Simulation summary

Sn₂CuAu in P3̄m1, no. 164 (+1.6% biaxial strain in the (0001) plane) was studied in PET-MAD-S 1.6 (machine-learned potential), where its volume equals 21.2 Å³/atom.

Mg5S3Se2 in R3m was studied in HSEsol, where its theoretical smallest direct gap equals 3.629 eV.

Within LDA (VWN), CrZr₄C₂N₃ in I4/mmm, no. 139 (on the lattice of Zr4TiC2N3) is found to have a density of states within about 0.2 eV of the Fermi level of 0.289 states/eV per atom, a spin polarisation near the Fermi level of 14.40 % and a largest spin moment on one atom of 2.482 μB.

Fe3Au3O8 in R32 was studied in PET-OMat-S (machine-learned potential), where its elastic constant C44 equals 49.08 GPa.

Within rev-vdW-DF2, TiReSe4 in P-6m2 is found to have a density of states within about 0.2 eV of the Fermi level of 0.723 states/eV per atom.

ZrGe₂Si₃N₈ in Pm, no. 6 was studied in DFT (PBEsol), where its density equals 4.270 g/cm³, its mean distance to the nearest neighbour equals 1.780 Å, its lattice constant a equals 7.823 Å, its lattice constant b equals 3.046 Å, its lattice constant c equals 7.867 Å and its β of the conventional cell equals 116.1 °.

AlSc₆YN₈ in C2/m, no. 12 (+0.8% uniaxial strain along [001]) was studied in DFT (PBE), where its theoretical smallest direct gap equals 0.174 eV.

Within TASK, InTe in R3m, no. 160 is found to have a theoretical band gap of 0.98 eV. When InTe (tetragonal TlSe-type, I4/mcm) is measured, the band gap is 0.4 eV (77 K, scanning tunnelling spectroscopy).

Within DFT (PBE), SnSrNa₂O₄ in P6̄m2, no. 187 (+1.6% uniaxial strain along [0001], other dimensions held) is found to have a mean distance to the nearest neighbour of 2.198 Å, a shortest distance from Sn to its first shell of neighbours of 1.961 Å and a longest distance from Sn to its first shell of neighbours of 1.961 Å.

A two-dimensional crystal of GaInTe₂ was studied in GLLB-SC, where its theoretical smallest direct gap equals 2.091 eV.

Within DFT (PBEsol), Co in Fm-3m (-1% uniaxial strain along [110]) is found to have a density of states within about 0.2 eV of the Fermi level of 1.138 states/eV per atom, a mean Fermi velocity of 3.738 10⁵ m/s, a spin polarisation near the Fermi level of -73.67 %, a largest spin moment on one atom of 1.609 μB, an energy relative to the unstrained cell of 1.203 meV/atom and a uniaxial stress, positive in tension of -3.532 GPa. In experiments on Co (cubic close-packed (fcc), nanocrystalline, Fm-3m), the ordered moment is 1.8 μB (film, 21.6 nm, for Co, 300 K, SQUID magnetometry).

ZrPI in P3m1 was studied in PBE+D3(BJ), where its elastic constant C13 equals 7.92 GPa, its elastic constant C33 equals 49.55 GPa, its elastic constant C44 equals 14.71 GPa and its Poisson's ratio (Hill average) equals 0.203.

Within PBE+D3(BJ), PtSSe in P3m1, no. 156 (P3m1 order with 38% unlike pairs) is found to have a theoretical band gap of 0.00 eV.

Within AM05+SOC, hcp Ir in P6₃/mmc, no. 194 (-2% biaxial strain in the (0001) plane) is found to have a density of states within about 0.2 eV of the Fermi level of 1.123 states/eV per atom.

Within r2SCAN+D3(BJ), AlGa₂N₂As in P3m1, no. 156 is found to have a density of states within about 0.4 eV of the Fermi level of 0.092 states/eV per atom.

Within DFT (PBE), AlCuNi in F4̄3m, no. 216 is found to have a density of 5.708 g/cm³, a mean distance to the nearest neighbour of 2.416 Å, a lattice constant a of 5.579 Å and a mean distance from the Ni site to its 8 nearest neighbours of 2.416 Å.